monoclinic Ba₃Ta₂Se₉ (P2₁/c, #14) by r²SCAN+D3 => theoretical E_g (direct) 1.53 eV [expt.: band gap 1.6 eV (monoclinic Ba3TM2Se9 type, powder, 298 K, UV-vis diffuse reflectance)]
In2BP3O12 (P63/m), on the r2SCAN structure by evGW0 => theoretical E_g (direct) 7.86 eV
sulvanite copper niobium sulfide (P4̄3m, #215), on the r2SCAN structure by PBE0 => theoretical E_g (direct) 3.84 eV
AsI3 (R-3), on the r2SCAN+rVV10 structure by r²SCANh => theoretical E_g (direct) 2.90 eV